Calculated properties

Formula	Symmetry	System	measured	Functional	Remark	Mean atomic volume [Å³/atom]
Al5NP4	R3m	-	-	PET-OMAD-S+D3(BJ) (machine-learned potential)	-	17.9
RbTaSCl4	C2	-	-	r2SCAN+D3(BJ)+SOC	-	27.4
rhombohedral SrNiMnZn	R3m	-	-	SCAN+rVV10	-	21.0
AgCuGa2Te3S	Cm	+1.5% biaxial strain in the (001) plane	-	PET-MAD-S 1.6+D3(BJ) (machine-learned potential)	-	26.3
cubic ReO3	Pm-3m	-	volume = 13.02 Å³/atom (diffraction)	r2SCAN+rVV10	-	13.3
cubic Ti$_3$TaN	Pm$\bar{3}$m	-	-	PBEsol	-	14.1
orthorhombic PtAu	Pmmn	-	-	EAM (force field)	-	17.1
tetragonal BaMnAs	P4/nmm	-	-	HSE06+D3(BJ)	doubtful: it relaxed to a cell whose proportions differ from the given one's by over 8%	28.5